Computed values

compound	space group	case	method	result	observed
Ti3LiO6	Cm	-	r2SCAN	volume per atom 10.2 A^3/atom	-
RbScO2	R-3m	-	Boltzmann equation in r2SCAN	relative coherence contribution to the lattice thermal conductivity at 300 K (BTE, r2SCAN) 2.22 %; κph anisotropy ratio (max/min, 300 K, r2SCAN-BTE) 1.62; minimum principal component of κph(300 K) from the BTE at the r²SCAN level 6.07 W/(m K); mean relative phonon linewidth at 300 K (BTE, r2SCAN) 2.53 %; κl,avg at T = 300 K (r²SCAN) 8.58 W/(m K)	-
Zn3Fe2	I4/mmm	-	r2SCAN, from the optical spectrum	Drude plasma energy ħω_p 6.44 eV	-
alpha-cristobalite germania	P4_12_12	-	HSE06 with spin-orbit coupling	ΔEg (smallest vertical gap minus band gap, HSE06 with SOC) 0.00 eV; spin–orbit lowering of the HSE06 gap Eg 0.00 eV	-
tetraindium tritelluride	Pnnm	-	r2SCAN	maximum directional lattice thermal conductivity at 300 K from the Boltzmann transport equation with r2SCAN 0.88 W/(m K); lattice thermal conductivity enhancement on isotopic purification at 300 K (r2SCAN) 0.4 %	-
OsAl3	P63/mmc	(10-11) surface	r2SCAN	work function φ 4.02 eV	-
ilmenite-type TiSnO3	R-3	-	HSE06+D3	maximum phonon frequency ω_max at Γ (HSE06, no NAC) 730 cm⁻¹; HSE06 intensity of the strongest IR band as a share of the total IR intensity 34 %; maximum IR mode intensity calculated with HSE06 2679 km/mol per formula unit; HSE06 total integrated infrared absorption intensity per unit volume 106.44 km/mol per Å³	highest zone-centre phonon 706 cm⁻¹ (powder, 300 K, Raman)
ordered Mg0.5Zn0.5S	P-4m2	-	Boltzmann equation in r2SCAN+rVV10	κph anisotropy ratio (max/min, 300 K, r2SCAN-BTE) 1.24; minimum principal component of κph(300 K) from the BTE at the r²SCAN level 15.45 W/(m K); average frequency-normalised phonon broadening at 300 K from r2SCAN including dispersion interactions 1.0 %; isotropic average of the lattice thermal conductivity tensor at 300 K (Boltzmann transport, r2SCAN meta-GGA) 17.94 W/(m K)	-